First-principles data

With rev-vdW-DF2, we obtain for AlCNb2 MAX phase a bulk modulus of 180 GPa. Experiment gives AlCNb2 (P63/mmc) a bulk modulus of 165 GPa (polycrystal, ultrasonic speeds of sound).
With r2SCAN, we obtain for BaLa2ZnO5 (I4/mcm) (on the r2SCAN+D4 structure) an optical dielectric constant of 4.46.
With r2SCANh, we obtain for alpha-ClCs a cell volume per atom of 35.4 Å^3/atom. As measured, it has a volume of 35.04 Å³/atom (diffraction).
Calculations on Ni2O4Si spinel with B3LYP yield a bulk modulus of 209 GPa. In experiments on it, the bulk modulus is 214 GPa (spinel, powder, static compression XRD).
With vdW-DF-cx, we obtain for NiSO4 (Cmcm) a heat of formation of -1.16 eV/atom. In experiments on it, the formation enthalpy is -213 kcal/mol (298 K, dissociation pressure).
With DD-r2SCANH with spin-orbit coupling, we obtain for chalcopyrite AgInS2 (I-42d) (on the r2SCAN structure) a theoretical band-gap energy of 1.73 eV. When it is measured, the band gap is 1.87 eV (chalcopyrite, 300 K).
Calculations on covellite CuS with B3LYP yield a theoretical band-gap energy of 0.00 eV.
Calculations on rock-salt BaSe (Fm-3m) (on the r2SCAN+rVV10 structure) with r2SCAN0 yield a theoretical direct gap E_g^dir of 3.95 eV. In experiments on it, the smallest direct gap is 3.66 eV (NaCl type, single crystal, 2 K, direct gap at X point).
Calculations on HgIn2Te4 (I-42m) with PBEsol yield a heat of formation of -0.25 eV/atom.
With vdW-DF3-opt2, we obtain for Ba3Dy2P4S16 (Pbcn) (remark: 4f levels left out) a theoretical direct gap E_g^dir of 2.23 eV.
With LDA, we obtain for chalcopyrite AgGaSe2 (I-42d) an elastic tensor component C33 of 79.1 GPa, an elastic tensor component C44 of 25.9 GPa and an elastic tensor component C66 of 31.9 GPa. When it is measured, the C33 is 70.7 GPa (inelastic neutron scattering), the C44 is 21.2 GPa (inelastic neutron scattering) and the C66 is 24.7 GPa (inelastic neutron scattering).
With HSE06, we obtain for As2Cd4I3 (Pa-3) (structure from r2SCAN with the rVV10 vdW correction) a theoretical band-gap energy of 2.20 eV.